Lattice constant c: calculated and measured

Sm2O2Se (P-3m1): calculated: GGA-PBEsol 6.871 Å | experiment: 6.909 Å (single crystal, 100 K, single-crystal X-ray diffraction); 6.912 Å (hexagonal La2O3 type)
SrMn2As2 (P-3m1): calculated: HSEsol 7.233 Å; RPBE 7.359 Å; LDA 7.107 Å; optB86b-vdW 7.207 Å; PBE0 7.315 Å; BEEF-vdW 7.308 Å; r²SCAN 7.276 Å; GGA-PBEsol 7.175 Å | experiment: 7.24 Å (trigonal, corrugated honeycomb Mn layers, single crystal, 5 K, single-crystal neutron diffraction); 7.315 Å (X-ray diffraction); 7.3 Å (trigonal CaAl2Si2-type, 300 K, hexagonal setting, powder XRD Rietveld)
LaPO4 (P6222): calculated: r²SCAN 6.463 Å; HSE 6.452 Å; GGA-PBEsol 6.421 Å | experiment: 6.48 Å (hexagonal)
Cu2Bi2Al2S3Cl8 (P63/m): calculated: PBE+D3(BJ) 22.95 Å | experiment: 22.655 Å (single crystal, single-crystal X-ray diffraction)
Ni3GeTe2 (P63/mmc): calculated: r2SCAN+D3(BJ) 16.26 Å; r2SCAN+rVV10 16.42 Å | experiment: 16.02 Å (hexagonal)
Na2Ba (P63/mmc): calculated: GGA-PBEsol 11.72 Å | experiment: 11.999 Å (diffraction)
In6WO12 (R-3): calculated: GGA-PBEsol 8.94 Å; GGA-PBE 9.065 Å; r²SCAN 8.972 Å; HSE 8.95 Å | experiment: 8.952 Å; 8.939 Å (diffraction); 8.941 Å (rhombohedral, powder, X-ray diffraction)
ErMn4Al8 (I4/mmm): calculated: GGA-PBE 5.021 Å | experiment: 5.117 Å (CeMn4Al8 type)
PbFCl-type CaFCl: calculated: r²SCAN 6.846 Å; GGA-PBE 6.963 Å; HSE 6.921 Å; GGA-PBEsol 6.752 Å | experiment: 6.84 Å (PbFCl type); 6.818 Å (PbFCl type, single crystal, X-ray diffraction); 6.809 Å (PbFCl type); 6.81 Å (X-ray diffraction)
delta-AuSn: calculated: PBE+D3 5.602 Å; GGA-PBE 5.659 Å; r²SCAN 5.596 Å; B3LYP 5.752 Å; PBE0 5.6 Å; LDA 5.505 Å; HSE 5.551 Å; GGA-PBEsol 5.539 Å | experiment: 5.52 Å (NiAs type)
ScRh3Si7 (R-3c): calculated: r²SCAN 19.63 Å | experiment: 19.691 Å (X-ray diffraction)
LiUN2 (I41/amd): calculated: GGA-PBEsol 11.02 Å | experiment: 11.044 Å (diffraction)
La2Sb (I4/mmm): calculated: GGA-PBE 18.22 Å; r²SCAN 18.3 Å; GGA-PBEsol 18.01 Å; LDA 17.94 Å | experiment: 18.098 Å (diffraction); 18.06 Å (powder, 298 K, X-ray diffraction)
GdNiAl (P-62m): calculated: GGA-PBEsol 3.891 Å | experiment: 3.914 Å (polycrystal, powder X-ray diffraction)
URu2Si2 (I4/mmm): calculated: HSE 9.517 Å; LAK 9.622 Å; r²SCAN 9.554 Å; HSEsol 9.45 Å; GGA-PBE 9.569 Å; PBE0 9.526 Å; GGA-PBEsol 9.474 Å; B3LYP 9.653 Å | experiment: 9.584 Å (tetragonal ThCr2Si2-type, single crystal, 300 K, single-crystal X-ray diffraction)
Y5Ga3 (P63/mcm): calculated: r²SCAN 6.578 Å | experiment: 6.468 Å (Si3Mn5 type)